DFT results

Compound, Space group, Case, Functional, Remark, Result, lab value
Sc₅As₄S, I4/m, "Sn substitutional on As, 1 in 16", HSE06 hybrid DFT, -, substitution energy 2.48 eV, -
SrAgGe3, I4mm, "(100) surface, 9.1 Å film", MS-B86bl, doubtful: it includes the strain energy of another functional's geometry, surface energy 0.54 J/m², -
Ga2Al3As3Sb2, I-4m2, "(100) surface, 6.2 Å film", DFT (PBEsol), -, computed band gap 0.00 eV, -
BaCa₆Mg₂, P4/mmm, "neutral missing Mg atom, 36-atom cell", r2SCAN meta-GGA, -, density of states within about 0.4 eV of the Fermi level 1.120 states/eV per atom, -
Cs₂IrCl₄Br₂ (100) surface, I4/mmm, 7.4 Å film, r2SCAN meta-GGA, -, mean distance to the nearest neighbour 2.645 Å; distance between the film's outermost nuclei 6.950 Å; shortest distance between two atoms 2.333 Å, -
CoVS₃ (100) surface, P2₁/m, 11.6 Å film, HSE06 hybrid DFT, -, work function 6.17 eV, -
AgCrTe₂ (112̄0) surface, R3̄m, 7.9 Å film, r²SCAN+rVV10, -, largest spin moment on one atom 3.494 μB, -
Cu₂SbPS₆, Cm, -, DFT-LDA, -, formation energy -0.25 eV per atom, -
Rb2SrSn2Se4, C2/m, -, PET-OMat-S (machine-learned potential), -, lowest optical phonon at the zone centre (negative if imaginary) 23.39 cm⁻¹, -
GeS, P6₃mc, "2D sheet, 3 layers", HISS, -, computed smallest direct gap 1.387 eV, "bulk GeS (Pnma): smallest direct gap 1.59 eV (single crystal, 295 K, photoreflectance)"
Nb₄InTe₄Se₄, F4̄3m, "neutral Nb antisite on the Se site, 52-atom cell", DFT (PBEsol), "doubtful: the cells may differ in a second way, such as a distortion that only some of them made, so their differences needn't come from the stated change", density of states within about 0.4 eV of the Fermi level 0.536 states/eV per atom, -
orthorhombic-II HfO₂, -, "Gd substitutional on Hf, 25% Gd", PBE0, -, computed widest gap near the Fermi level 3.567 eV; net spin moment of the cell 6 μB; largest spin moment on one atom 6.833 μB, HfO2 (phase not stated): band gap 6.0 eV (gate dielectric)
NbPt₈, I4/mmm, -, MVS, -, density of states within about 0.4 eV of the Fermi level 0.773 states/eV per atom, -
AgIBr₂ (100) surface, C2/m, 3.7 Å film, r²SCAN+D4, -, surface energy 0.17 J/m², -
Cs₆Tl₃Ti₃Br₁₇Cl, I4mm, -, r²SCAN+rVV10, "doubtful: the run may have ended in a false, metastable or unconverged electronic or spin state", computed widest gap near the Fermi level 1.352 eV; computed gap between filled and empty levels 0.000 eV, -
Ru₂IrO₆, -, "(0001)-oriented slab, about 8 Å thick ({111} on the underlying cubic axes), with S for the outermost O", PBEsol+SOC, -, work function 5.04 eV, -
La2Rh4InSn3, P-4m2, "neutral Rh interstitial, 30-atom cell", HSE06 hybrid DFT, -, density of states within about 0.4 eV of the Fermi level 0.430 states/eV per atom, -
Ni₂CuAl₄, R3m, "neutral missing Ni atom (next to 6 Al and 6 Ni), 28-atom cell", HSE06 hybrid DFT, -, density of states within about 0.4 eV of the Fermi level 0.339 states/eV per atom, -
In₆P₂As₃Sb, C2, "neutral In antisite on the As site (site 3 of 3), 36-atom cell", r2SCAN meta-GGA, -, mean outward shift of the defect site's first shell of neighbours 0.113 Å; largest shift of a host atom 0.240 Å, -
GdCd₂, P6/mmm, -, PBEsol+U, -, density of states within about 0.4 eV of the Fermi level 0.631 states/eV per atom; spin polarisation near the Fermi level 18.11 %; largest spin moment on one atom 7.067 μB, -
Mg₂MoPd₉, P4/mmm, "In substitutional on Mg, 1 in 8", r2SCAN meta-GGA, -, density of states within about 0.4 eV of the Fermi level 0.695 states/eV per atom, -
In₅NAs₃Sb (112̄0) surface, R3m, 8.4 Å film, HSE06 hybrid DFT, -, computed smallest direct gap 0.984 eV, -
TmVO₄ (110) surface, I4₁/amd, 5.0 Å film, r2SCAN meta-GGA, -, surface energy 0.92 J/m², -
Y₈SiSe₃S₄, R3̄m, "neutral interstitial Y, 32-atom cell", DFT (PBEsol), -, density of states within about 0.4 eV of the Fermi level 0.434 states/eV per atom, -